DFT results

Crystal & Space group & Case & experiment & Method & Result \\
\hline
AcInS2 & P21/m & - & - & DFT (r2SCAN) & calculated smallest valence-to-conduction band gap at the same k-point 1.892 eV \\
MgZn5SSe5 & Pm & - & - & DD-r2SCANH & calculated smallest valence-to-conduction band gap at the same k-point 3.130 eV \\
SrMg$_5$Bi$_4$ & P-3m1 & - & - & B3PW91 & calculated smallest valence-to-conduction band gap at the same k-point 1.014 eV \\
ordered BeS$_{0.5}$Se$_{0.5}$ & P-4m2 & uniaxially strained by +1.6% along [110], zero transverse strain & - & r2SCAN0 & calculated smallest valence-to-conduction band gap at the same k-point 4.583 eV \\
Al$_2$BPAs$_2$ & P3m1 & at 3 GPa & - & revM11 & calculated smallest valence-to-conduction band gap at the same k-point 5.640 eV \\
CdSnGeZnO4 & Pm & +3% shear strain between [010] and [001] & - & PBE0+SOC & calculated smallest valence-to-conduction band gap at the same k-point 2.817 eV; E$_{strained}$ − E$_{unstrained}$ 0.720 meV/atom; τ 0.522 GPa \\
LiZnBO$_3$ & P-1 & - & - & hybrid DFT (HSE06) & calculated smallest valence-to-conduction band gap at the same k-point 5.785 eV \\
cotunnite hafnia & Pnma & -3% strain applied along the [010] axis & unstrained HfO2 (monoclinic, P21/c): smallest direct gap = 5.61 eV (powder, 300 K, diffuse reflectance) & DFT (PBEsol) & calculated smallest valence-to-conduction band gap at the same k-point 2.923 eV \\
orthorhombic tin(II) sulfide & Pnma & -0.75% strain applied along the [010] axis & unstrained SnS (orthorhombic puckered-layer (Pmcn), Pnma): smallest direct gap = 1.28 eV (300 K, polarized reflection/transmission) & B3PW91 & calculated smallest valence-to-conduction band gap at the same k-point 2.273 eV \\
BaAs & P-6m2 & - & - & hybrid DFT (HSE06) & calculated smallest valence-to-conduction band gap at the same k-point 1.513 eV \\
ordered Ba$_{0.5}$Sr$_{0.5}$Te & R-3m & +1.5% strain applied along the [11-20] axis & - & PBEsol+D3 & calculated smallest valence-to-conduction band gap at the same k-point 2.313 eV \\
Cs2PdF3Cl & Amm2 & - & - & HISS & calculated smallest valence-to-conduction band gap at the same k-point 5.048 eV \\